DFT results

We ran r²SCAN+U on triclinic Ni7Fe22O40 in P-1 and found that its heat of formation is -1.62 eV atom⁻¹.
We ran DFT-r2SCAN on cubic FeRh7Be4Al4 in P-43m and found that its heat of formation is -0.80 eV atom⁻¹.
We ran DFT-r2SCAN on cubic WCu in Fd-3m and found that its heat of formation is 0.56 eV atom⁻¹.
When tetragonal MgWAg2 in P4/nmm is calculated with DFT-r2SCAN, the heat of formation is -0.06 eV atom⁻¹.
When AgGa4P3Se2 in P1 is calculated with r²SCAN+rVV10, the heat of formation is -0.49 eV atom⁻¹.
When monoclinic Lu2HgSiO6 in P21/c is calculated with r²SCAN+rVV10, the heat of formation is -2.85 eV atom⁻¹.
We ran DFT-PBEsol on orthorhombic Ti4GaB6 in Cmmm and found that its heat of formation is -0.96 eV atom⁻¹.
We ran r²SCAN+rVV10 on BiIrO3 in Cc and found that its heat of formation is -1.03 eV atom⁻¹.
When hexagonal InGaO in P63/mmc is calculated with DFT-r2SCAN, the heat of formation is -1.01 eV atom⁻¹.
We ran DFT-r2SCAN on tetragonal FeGa2Sn in P4/nmm and found that its heat of formation is 0.00 eV atom⁻¹.
We ran DFT-r2SCAN on triclinic SrAg2SnO4 in P-1 and found that its heat of formation is -1.57 eV atom⁻¹.
When rhombohedral Ca2Si3S in R-3m is calculated with DFT-r2SCAN, the heat of formation is -1.01 eV atom⁻¹.
We ran r²SCAN+rVV10 on TlBiTe2 in R-3m and found that its heat of formation is -0.34 eV atom⁻¹.
When monoclinic Ge3N4 in Cm is calculated with DFT-r2SCAN, the heat of formation is 0.30 eV atom⁻¹. Measurements on Ge3N4 (phase not stated) find a formation enthalpy of -15.7 kcal/mol (298 K).
We ran DFT-r2SCAN on tetragonal Y2Fe3CoSi4 in P4/nmm and found that its heat of formation is -0.62 eV atom⁻¹.
When orthorhombic CoMnO3(OH) in Pmn21 is calculated with DFT-r2SCAN, the heat of formation is -1.55 eV atom⁻¹.
When tetragonal AlSnTaO6 in P-421m is calculated with r²SCAN+rVV10, the heat of formation is -2.79 eV atom⁻¹.
We ran r²SCAN+rVV10 on trigonal Mg3WP4 in P-3 and found that its heat of formation is -0.52 eV atom⁻¹.
We ran DFT-r2SCAN on orthorhombic InSbO4 in Pbcn (spin-restricted) and found that its heat of formation is -1.72 eV atom⁻¹.
We ran DFT-r2SCAN on tetragonal Mo5As4 in I4/m and found that its heat of formation is -0.32 eV atom⁻¹.
We ran DFT-r2SCAN on L21 Co2FeSi and found that its heat of formation is -0.42 eV atom⁻¹. Experiment gives it a formation enthalpy of -154 kJ/mol, or -0.398 eV/atom (powder, 298 K, high-temperature direct synthesis calorimetry).
We ran r²SCAN+rVV10 on orthorhombic Ag2InAs in Pmm2 and found that its heat of formation is -0.04 eV atom⁻¹.
When trigonal LiAlHO in P3 is calculated with r²SCAN+rVV10, the heat of formation is -1.56 eV atom⁻¹.
When orthorhombic LaTiO3 in Pnma is calculated with DFT-r2SCAN, the heat of formation is -3.52 eV atom⁻¹.
When ZrCoPdIn in F-43m is calculated with DFT-r2SCAN, the heat of formation is -0.52 eV atom⁻¹.
We ran DFT-HSE06 on double perovskite Ba2CaIrO6 and found that its heat of formation is -2.16 eV atom⁻¹.
When monoclinic CoSbO2(PO4) in P21/c is calculated with r²SCAN+U+rVV10, the heat of formation is -1.88 eV atom⁻¹.
When TaBF8 in P212121 is calculated with DFT-r2SCAN, the heat of formation is -3.28 eV atom⁻¹.
We ran DFT-r2SCAN on monoclinic BaSiAs2S6 in P21 (spin-restricted) and found that its heat of formation is -0.81 eV atom⁻¹.
When trigonal Cs2SrCdI6 in P-3m1 is calculated with r²SCAN+rVV10, the heat of formation is -1.51 eV atom⁻¹.
When monoclinic MnSnVO6 in P21/c is calculated with r²SCAN+U+rVV10, the heat of formation is -2.08 eV atom⁻¹.
When triclinic SrW5Ge3 in P-1 is calculated with DFT-r2SCAN, the heat of formation is -0.10 eV atom⁻¹.